PBE predicts that trigonal tellurium has a volume of 34.6 Å³/atom. Measurements on it find a volume of 33.77 Å³/atom (diffraction).
r2SCAN gives L10 NiFe a volume of 11.2 Å³/atom. When it is measured, the volume is 11.49 Å³/atom (diffraction).
MACE-MPA-0 (machine-learned potential) gives barium silicide in No. 191 (+0.5% uniaxial strain parallel to [1-100]) a volume of 25.7 Å³/atom. In experiments on unstrained BaSi2 (P6/mmm), the volume is 26.87 Å³/atom (diffraction).
PET-OMat-S (machine-learned potential) gives Zn3InAlO6 in R3m (at 5 GPa) a volume of 12.0 Å³/atom.
PET-OMat-S (machine-learned potential) gives AgCuNiSn intermetallic in No. 160 a volume of 15.6 Å³/atom.
PBEsol predicts that GaAlAsSb in P3m1 has a volume of 26.1 Å³/atom.
SevenNet-0 (machine-learned potential) gives ordered InGa0.5Al0.5O3 in No. 146 (under biaxial strain of +3% in the (0001) plane) a volume of 11.6 Å³/atom.
MACE-MPA-0 (machine-learned potential) predicts that W3MnCo4P4 in Pm (+1.6% biaxial strain in the (010) plane) has a volume of 11.9 Å³/atom.
PET-OMat-S (machine-learned potential) predicts that TaCrC2 (tantalum chromium carbide) in No. 123 has a volume of 10.3 Å³/atom.
PET-OMat-S (machine-learned potential) predicts that Si4Ge3C in No. 215 (under biaxial strain of +1% in the (111) plane) has a volume of 18.7 Å³/atom.
vdW-DF-cx gives SnMgS2 (tin magnesium sulfide) in No. 99 a volume of 23.9 Å³/atom.
MACE-MPA-0 (machine-learned potential) predicts that ordered Hf0.5Zr0.5O2 in No. 59 has a volume of 11.5 Å³/atom.
PET-MAD-S 1.6 (machine-learned potential) gives ZrTaWSi6 in P2 (-0.75% uniaxial strain along [010]) a volume of 14.5 Å³/atom.
r2SCAN gives Na2CoSnO4 in C2/m (+2% biaxial strain in the (001) plane) a volume of 11.6 Å³/atom.
SevenNet-0 (machine-learned potential) gives Hf3CoNiSi3 (hafnium cobalt nickel silicide) in No. 38 (under biaxial strain of +0.8% in the (001) plane) a volume of 15.3 Å³/atom.
MACE-MPA-0 (machine-learned potential) predicts that CuZn2As2O8 in No. 2 (under biaxial strain of +1.5% in the (010) plane) has a volume of 13.0 Å³/atom. In experiments on unstrained CuZn2As2O8 (P-1), the volume is 12.06 Å³/atom (diffraction).